Simulation summary

With MACE-MPA-0 (machine-learned potential), we obtain for tetragonal La<sub>2</sub>PtO<sub>4</sub> in I4/mmm a volume of 15 Å³/atom. Calculations on rhombohedral HfTiBN in R3m with PET-MAD-S 1.6 (machine-learned potential) yield a volume of 12 Å³/atom. Calculations on orthorhombic Ba<sub>2</sub>TiPbO<sub>6</sub> in Amm2 (+3% biaxial strain in the (001) plane) with r2SCAN meta-GGA yield a volume of 15 Å³/atom. With DFT (PBEsol), we obtain for FeNiSbI in P3m1 a volume of 18 Å³/atom. With r2SCAN meta-GGA, we obtain for Ru7Nb5WTi in Amm2, #38 a volume of 16 Å³/atom. Calculations on Sn2Si in P3m1 with GFN1-xTB (tight binding) yield a volume of 30 Å³/atom. Calculations on orthorhombic YAl<sub>2</sub>GaN<sub>4</sub> in Cmmm with DFT (PBE) yield a volume of 11 Å³/atom. With PET-OMAD-S+D3(BJ) (machine-learned potential), we obtain for orthorhombic SiO<sub>2</sub> in Pccn (+2% biaxial strain in the (100) plane) a volume of 14 Å³/atom. Measurements on unstrained SiO2 (P3221) find a volume of 12.58 Å³/atom (298 K, diffraction). Calculations on orthorhombic BaSrZr<sub>2</sub>O<sub>6</sub> in Pmm2 with DFT (PBEsol) yield a volume of 14 Å³/atom. Calculations on cubic K<sub>2</sub>WCl<sub>6</sub> in Fm-3m with revPBE+SOC yield a volume of 31 Å³/atom. Calculations on Pt2Ni2GeSi in Cm with r²SCAN+rVV10 yield a volume of 14 Å³/atom. With DFT (PBE), we obtain for ZrSiS in P4/nmm (+2.4% biaxial strain in the (001) plane) a volume of 18 Å³/atom. In the lab, unstrained ZrSiS (P4/nmm) shows a volume of 16.95 Å³/atom (diffraction). With PET-OMAD-S+D3(BJ) (machine-learned potential), we obtain for orthorhombic BeIBr in Ima2 a volume of 28 Å³/atom. Calculations on orthorhombic InGa<sub>3</sub>Sb<sub>4</sub> in Amm2 (at 4 GPa) with DFT (PBE) yield a volume of 29 Å³/atom. With DFT (PBEsol), we obtain for tetragonal CuH<sub>2</sub>N in I-4 (at 2 GPa) a volume of 9 Å³/atom. With PET-OMat-S (machine-learned potential), we obtain for trigonal HgZnTe<sub>2</sub> in P3m1 (+0.5% uniaxial strain along [0001]) a volume of 33 Å³/atom. With WC, we obtain for cubic V<sub>2</sub>MoRu in Fm-3m (at 6 GPa) a volume of 13 Å³/atom. Calculations on trigonal HfTi<sub>2</sub>N<sub>3</sub> in P-3m1 (+0.8% biaxial strain in the (11-20) plane) with MACE-MPA-0 (machine-learned potential) yield a volume of 10 Å³/atom. Calculations on tetragonal InGa<sub>2</sub>N<sub>3</sub> in I-4m2 with PET-OMat-S (machine-learned potential) yield a volume of 13 Å³/atom. With r2SCAN meta-GGA, we obtain for orthorhombic W<sub>3</sub>MoGeSi<sub>7</sub> in Amm2 (-3% biaxial strain in the (010) plane) a volume of 13 Å³/atom. With r²SCAN+rVV10, we obtain for half-Heusler TiCoSb (at 2 GPa) a volume of 16 Å³/atom. Calculations on orthorhombic NbVMn in Imma with DFT (PBE) yield a volume of 14 Å³/atom. With EAM (force field), we obtain for fluorite-type Al2Cu in Fm-3m (at 20 GPa) a volume of 14 Å³/atom. When Al2Cu (I4/mcm) at ambient pressure is measured, the volume is 14.96 Å³/atom (diffraction). With r2SCAN meta-GGA, we obtain for Al3As2Sb in P3m1 a volume of 25 Å³/atom.